Q: What does Boltzmann equation in PET-MAD, on a structure that the potential relaxed and DFT didn't give for rhombohedral K4HgAs2 (R-3m) (temperature: 300)?
A: The MLIP-BTE fraction of phonon thermal conductivity arising from intermode tunneling at 300 K is 12 %, the 4ph share of the total scattering rate of heat-carrying phonons at 300 K (phonon BTE with an ML potential) is 13 % and the κ-weighted median phonon MFP (MLIP, BTE, 300 K) is 16.2 nm.

Task: estimate the r2SCAN result for Ba4Pt (Im-3m).
Answer: D_calc 5.43 g/cm^3, ΔE vs. competing phases 174 meV per atom, cohesive energy (E_coh) 3.06 eV atom⁻¹ and total DOS at the Fermi energy 0.55 per eV per atom

Task: estimate the PBEsol result for La3YSb2 (P-4m2).
Answer: D_calc 6.69 g/cm^3 and total DOS at the Fermi energy 1.01 per eV per atom

Q: What does r2SCAN give for orthorhombic NaCu2NbS4 (Ama2)?
A: The cell volume per atom is 23.9 Å^3/atom.
In the lab, it shows a volume of 23.76 Å³/atom (293 K, diffraction).

Q: What does r2SCAN give for tetragonal BaPt3Se4 (P4/m) (temperature: 300)?
A: The max. principal κL (300 K, BTE, r2SCAN) is 14.08 W/(m K), the κ_lat along the lowest-conductivity axis (T = 300 K, r²SCAN) is 5.57 W/(m K), the κph anisotropy (most conductive over least conductive direction) at T = 300 K in r2SCAN is 2.5, the mean κ_lat at 300 K with no phonon–isotope scattering (r2SCAN phonon BTE) is 8.62 W/(m K), the r2SCAN average phonon linewidth-to-frequency ratio at 300 K is 0.5 % and the Wigner coherence term as a fraction of the total lattice thermal conductivity at 300 K (r2SCAN, Boltzmann transport) is 1 %.

Q: What does HSE06 give for rhombohedral SnSiO3 (R-3)?
A: The cell volume per atom is 14.9 Å^3/atom.

Task: estimate the r2SCAN result for tetragonal ZrCuSiP (P4/nmm).
Answer: minimum over directions of the r2SCAN phonon-limited resistivity ρ at 300 K 12.44 μΩ-cm, resistivity anisotropy ρ_max/ρ_min (r2SCAN) 2.81, phonon-limited resistivity at 77 K from the Ziman formula (r2SCAN) 1.21 μΩ-cm, phonon-limited temperature coefficient of resistivity α (300 K) 0.418 % per K, electron transport lifetime τtr at 300 K (Drude model, r2SCAN) 28.8 fs and r2SCAN plasma frequency 3.28 eV

Task: estimate the r2SCAN result for monoclinic MoAs2 (molybdenum diarsenide) (C2/m).
Answer: net spin moment 0.00 Bohr magnetons per atom

Task: estimate the HSE06+D3 result for trigonal CuSi2I3 (P-3m1).
Answer: calculated bandgap 1.36 eV

Task: estimate the r2SCAN result for cubic LiMgGe (F-43m).
Answer: cell volume per atom 20.6 Å^3/atom

Task: estimate the isotropic Eliashberg theory in r2SCAN result for Ti3Te (Pm-3m).
Answer: superconducting critical temperature Tc (isotropic Migdal–Eliashberg, r2SCAN) 8.7 K

Q: What does linear response in PBEsol give for LaAl4 (I4/mmm)?
A: The electron-phonon coupling parameter λel-ph is 0.46.

Task: estimate the Boltzmann equation in r2SCAN+rVV10 result for trigonal Tb4CdO4Cl6 (P-3m1) (temperature: 300).
Answer: r2SCAN BTE lattice thermal conductivity at 300 K, averaged over x, y and z 8.54 W/(m K), lattice thermal conductivity along the least conductive direction at 300 K (BTE, r2SCAN) 0.62 W/(m K), r2SCAN Boltzmann-transport lattice thermal conductivity anisotropy (highest/lowest direction) at 300 K 20.20, mean ratio of phonon line width to phonon frequency at 300 K (DFT-BTE, r2SCAN) 1.7 % and Wigner coherence term as a fraction of the total lattice thermal conductivity at 300 K (r2SCAN, Boltzmann transport) 1 %

Task: estimate the a calculation of effective masses (r2SCAN on HSE06's structure, without spin-orbit coupling) result for KLuZnSe3 (Cmcm).
Answer: smallest principal effective mass of holes 0.27 m0, highest hole effective mass in any crystal direction 4.61 m0, energy separation to the next band at the valence band maximum 0.12 eV, minimum interband spacing to the next-higher band over near-edge electron states 0.39 eV, minimum splitting between the top two valence bands near the VBM 0.01 eV and direction-averaged effective mass of electrons or holes, whichever is heavier (r2SCAN) 0.66 m0

Q: What does an independent-particle absorption spectrum (r2SCAN, shifted to HSE06's gap) give for orthorhombic In2PO2N (Cmc21)?
A: The Δn at 589 nm is 0.432, the n at 589 nm is 3.00 and the calculated absorption onset relative to the band gap is 0.46 eV.

Q: What does G0W0@r2SCAN (with r2SCAN's spin-orbit coupling added) give for Pb4SeBr6 (Cm)?
A: The calculated G0W0+SOC direct band gap is 2.76 eV and the calculated direct QP gap minus fundamental QP gap (G_0W_0, SOC included) is 0.07 eV.